| formula | symmetry | system | experiment | theory | remark | result |
|---|---|---|---|---|---|---|
| r-BN | R3m | -0.75% biaxial strain in the (0001) plane | - | r²SCAN+rVV10 | - | energy relative to the unstrained structure 3.753 meV per atom; average in-plane normal stress (+ tensile, − compressive) -8.876 GPa |
| CsRb2Ir3S6 | Cm | +2% biaxial strain in the (001) plane | - | MS-B86bl | - | energy relative to the unstrained structure 9.681 meV per atom; average in-plane normal stress (+ tensile, − compressive) 3.514 GPa |
| tetragonal Ca₅Cu | P4/mmm, no. 123 | - | - | DFT (r2SCAN) | - | unit cell dimension a 3.718 Å; c-axis lattice parameter 15.38 Å; theoretical density 2.062 g/cm^3; mean NN distance 3.420 Å; average distance between Cu and its 8 nearest neighbours 3.121 Å |
| tetragonal Mo₃Sn | P4/mmm, no. 123 | - | - | hybrid DFT (HSE06) | without LO-TO splitting | highest Γ-point phonon frequency 266 1/cm |
| rhombohedral BaCaAuGa | R3m, no. 160 | at the lattice parameters of BaCaIrGa | - | hybrid DFT (HSE06) | doubtful | ⟨vF⟩ 3.455 10⁵ m/s |
| monoclinic LaO₂ | C2/m, no. 12 | - | - | DFT (r2SCAN) | - | theoretical density 6.101 g/cm^3; mean NN distance 2.099 Å; unit cell dimension a 6.811 Å; unit cell dimension b 4.126 Å; c-axis lattice parameter 6.683 Å; angle β between the conventional lattice vectors a and c 97.83 degrees |
| tetragonal TaNb₂Au₃ | P4/mmm, no. 123 | at the lattice parameters of TaNb₂Rh₃ | - | PBEsol+SOC | - | DOS within ~0.2 eV of EF 0.626 states/eV per atom |
| hexagonal ScZrIn | P6₃/mmc, no. 194 | - | - | PET-OMat-S (machine-learned potential) | - | modulus of rigidity (Hill average) 36.30 GPa; Hill-averaged Young's modulus 93.68 GPa; C11 135.2 GPa; C12 57.85 GPa; C13 52.90 GPa; C33 88.68 GPa |
| SrYScTe4 | P2/m | +2.4% biaxial strain in the (001) plane, other dimensions held | - | DFT-PBEsol | - | energy relative to the unstrained structure 10.12 meV per atom; average in-plane normal stress (+ tensile, − compressive) 1.863 GPa |
| In2AlAs3 | Cm | - | - | rev-vdW-DF2 | - | E_f -0.06 eV atom⁻¹ |
| rhombohedral CsLaTe₂ | R3m, no. 160 | - | - | DFT-PBEsol | - | cell volume per atom 41.9 Å³/atom |
| Mg2Pb2PAs3 | C2 | - | - | DFT (r2SCAN) | - | average distance between Pb and its 4 nearest neighbours 2.691 Å |
| tetragonal MgInAlSe₄ | I-4, no. 82 | - | - | AM05 | doubtful: it includes the strain energy of another functional's geometry | E_f -0.82 eV atom⁻¹ |
| orthorhombic ordered Mg₀.₂₅Hg₀.₇₅S₀.₂₅Te₀.₇₅ | Amm2, no. 38 | - | - | optPBE-vdW | - | cell volume per atom 34.1 Å³/atom |
| monoclinic In₂ZrF₆ | C2/m, no. 12 | - | - | r²SCAN+SOC | - | electron band mass 2.11 m_0 |
| tetragonal LaY₂In₃ | P4/mmm, no. 123 | - | - | hybrid DFT (HSE06) | - | DOS within ~0.2 eV of EF 0.427 states/eV per atom; modulus of rigidity (Hill average) 28.90 GPa; Hill-averaged Young's modulus 74.27 GPa; C11 73.92 GPa; C12 47.97 GPa; C13 49.76 GPa |
| trigonal Nb₂WTiC₄ | P3m1, no. 156 | - | - | PET-OMat-S (machine-learned potential) | doubtful: the cell is unstable against strain in DFT | modulus of rigidity (Hill average) 101.2 GPa; Hill-averaged Young's modulus 270.3 GPa; C11 456.2 GPa; C12 167.2 GPa; C13 149.0 GPa; C33 642.0 GPa |
| Mn2OsSi | Pmmm | - | - | PBEsol+DMFT | - | largest paramagnetic-state d-shell local moment at long times 2.596 μ_B; largest instantaneous d-shell magnetic moment 2.964 μ_B |
| rhombohedral CsRb₂Au₃P₂ | R-3m, no. 166 | - | - | MS0 | - | electron band mass 0.37 m_0 |
| tetragonal In₃Sc₂Au₂Zn | P-4m2, no. 115 | - | - | hybrid DFT (HSE06) | - | E_f -0.43 eV atom⁻¹ |
| tetragonal LaMg₂Ag₄ | I4/mmm, no. 139 | - | - | vdW-DF2 | - | cell volume per atom 23.0 Å³/atom |
| monoclinic ScYTa₂O₈ | P2, no. 3 | - | - | hybrid DFT (HSE06) | doubtful | hole eff. mass (directional harmonic avg.) 2.600 m_0 |
| ScRuPtSn | I-4m2 | - | - | rev-vdW-DF2 | - | cell volume per atom 17.2 Å³/atom |
| rhombohedral ordered Mg₀.₂Zn₀.₈Se₀.₄Te₀.₆ | R3m, no. 160 | - | - | DFT-PBEsol | without LO-TO splitting | highest Γ-point phonon frequency 301 1/cm |
| C15 NbCo2 | Fd-3m | +3% uniaxial strain along [111] | unstrained NbCo2 (Fd-3m): volume 12.95 Å³/atom (diffraction) | hybrid DFT (HSE06) | - | cell volume per atom 12.4 Å³/atom |
| kesterite-type Cu₂ZnGeSe₄ | - | - | a = 5.607, c = 11.04 Å (powder XRD); Cu2ZnGeSe4 (tetragonal): density 5.52 g/cm³ (calculated from X-ray cell) | DFT (r2SCAN) | - | theoretical density 5.539 g/cm^3; mean NN distance 2.406 Å; unit cell dimension a 5.599 Å; c-axis lattice parameter 11.11 Å; average Ge-site bond length (4 nearest neighbors) 2.412 Å |
| orthorhombic Ru₂Cu₂Co | Immm, no. 71 | at the lattice parameters of Ru₂Rh₂Co | - | DFT (r2SCAN) | - | magnetic moment per atom 1.00 μB per atom |
| orthorhombic ordered Mg₀.₂Cd₀.₈S₀.₄Se₀.₆ | Imm2, no. 44 | ε_biax = +3% in the (001) plane, all other strains zero | - | DFT-PBEsol | doubtful | static dielectric constant κ 10.8 |
| trigonal Ga₃BN₃P | P3m1, no. 156 | - | - | HISS | - | calculated Eg (direct) 2.083 eV |
| VFeF6 | R-3 | +1% biaxial strain in the (0001) plane | - | HSE12 | - | magnetic moment per atom 0.38 μB per atom |
| monoclinic CaAu₂P | Cm, no. 8 | - | - | DFT (r2SCAN) | without LO-TO splitting | highest Γ-point phonon frequency 345 1/cm |
| cubic NiIr₇ | Fm-3m, no. 225 | - | - | BEEF-vdW | - | bulk modulus 306 GPa |